Simulation summary

HSE06@PBE gives Na3AsS4 [P-421c] a calculated minimum direct band gap of 2.536 eV.

HSE06@PBE gives Ag on the Li site in LiGaSe2 [I-42d] (site fraction 1/8) a calculated largest energy gap near the Fermi level of 2.805 eV and a calculated ε(lowest unoccupied) − ε(highest occupied) of 2.805 eV. Measurements on undoped LiGaSe2 (I-42d) find a band gap of 3.4 eV (powder, optical band gap).

PBEsol predicts that Lu2AlGaB8 [Amm2] has a vt (polycrystal) of 4.144 km s⁻¹ and a Debye temperature ΘD from the average sound velocity of 637.7 K.

PBEsol gives a (001)-oriented rocksalt ZrN surface [Fm-3m] (9.1 Å thick layer) an average nearest-neighbor distance ⟨dNN⟩ of 2.203 Å, a separation of the film's two opposite outermost atomic planes of 6.900 Å and a separation of the closest pair of atoms of 2.127 Å.

RPBE predicts that a (110)-oriented CoPd2Ni surface [Pmm2] (8.5 Å thick layer) has an electronic density of states near the Fermi level (within about 0.2 eV) of 1.179 states/eV per atom, a near-EF spin polarization of -73.19 % and a maximum spin magnetic moment on a single atom of 2.014 μ_B.

LDA predicts that a (110)-oriented c-BAs surface (11.8 Å thick layer) has a CBM depth below vacuum of 5.26 eV.

PBE+D3(BJ) gives the neutral Sn self-interstitial in Sn3S5Se [P3m1] (periodic cell with 36 atoms) a largest displacement magnitude among host-lattice atoms of 0.442 Å.

AM05 predicts that a neutral Nb vacancy in NbSiC2 [R3m] (28-atom supercell, elemental reference states) (remark: doubtful: it includes the strain energy of another functional's geometry) has a formation energy of 3.59 eV.

r²SCAN predicts that the (110) surface of SrCaPBr [P4/mmm] (6.1 Å film) has a CBM depth below vacuum of 2.35 eV.

PBEsol predicts that a neutral Al interstitial in GaAlNP [P3m1] (36-atom cell) has a calculated ε(lowest unoccupied) − ε(highest occupied) of 0.000 eV.

PET-OMAD-S (machine-learned potential) gives neutral interstitial Li in PbGeSi14 [P-42m] (32-atom supercell, elemental reference states) a formation energy of -0.11 eV.

WC gives a neutral In vacancy (site 2 of 3) in In6P3As2Sb [P-4m2] (24-atom cell) a calculated ε(lowest unoccupied) − ε(highest occupied) of 0.000 eV.

PBE+D3(BJ) gives a neutral Zr vacancy in HfZrN2I2 [R3m] (periodic cell with 24 atoms) an average outward movement of the atoms coordinating the defect site of 0.170 Å and a largest displacement magnitude among host-lattice atoms of 0.181 Å.

rev-vdW-DF2 gives Ge2Bi3SbTe8 [Pm] an average electron effective mass of 0.12 m_e.

WC gives CuNi [P4/mmm] an electronic density of states near the Fermi level (within about 0.2 eV) of 0.940 states/eV per atom, a near-EF spin polarization of -58.08 % and a maximum spin magnetic moment on a single atom of 0.577 μ_B.

LDA gives a neutral N vacancy (next to 4 In and 2 Y) in Y3ScIn2N6 [Pmmm] (periodic cell with 24 atoms) a calculated ε(lowest unoccupied) − ε(highest occupied) of 0.000 eV.